DFT results

At the GGA-PBEsol level, SrMgHfTiO6 (Pmmm) shows a theoretical band gap of 2.03 eV.
At the HSE06@PBE level, bixbyite indium oxide shows a theoretical band gap of 2.28 eV. As measured, it has a band gap of 2.7 eV (cubic bixbyite, single crystal, photoemission).
According to r2SCAN+D3(BJ), Al4Se3Te3 (P2/m) has a theoretical band gap of 0.00 eV.
At the AM05 level, F3Hf2N3Pb2 (Pmmm) shows a theoretical band gap of 0.00 eV.
At the GGA-PBE level, chromium(III) fluoride (R-3c) (+1.2% biaxial strain in the (0001) plane) shows a theoretical band gap of 1.15 eV.
According to PBE+SOC, a sheet of CuO (on the lattice of SnO) has a theoretical band gap of 0.00 eV.
According to HSE06@PBE, CdPbS2 (P-4m2) (on the lattice of CdHgS2) has a theoretical band gap of 1.02 eV.
According to GGA-PBEsol, AlFePtRh (Pmmm) (at 1.5 GPa) has a theoretical band gap of 0.00 eV.
According to optB88-vdW, 1T-platinum diselenide (-3% biaxial strain in the (0001) plane, other dimensions held) (remark: doubtful: it relaxed to a cell whose proportions differ from the given one's by over 8%) has a theoretical band gap of 0.00 eV. Experimentally, PtSe2 (1T, P-3m1) has a band gap of 0.62 eV (film, bilayer, scanning tunneling spectroscopy).
At the HSE level, zinc-blende SiGe (F-43m) shows a theoretical band gap of 1.14 eV. Experimentally, Si0.5Ge0.5 (alloy, amorphous) has an optical gap of 1.43 eV (film, hydrogenated a-Si,Ge:H, about 50 at.% Ge, magnetron sputtered, Tauc plot).
According to GGA-PBEsol, GeSiV (Fdd2) (on the lattice of MoGeSi) has a theoretical band gap of 0.00 eV.
According to PBE+D3(BJ), Al2PSb (R3m) has a theoretical band gap of 0.41 eV.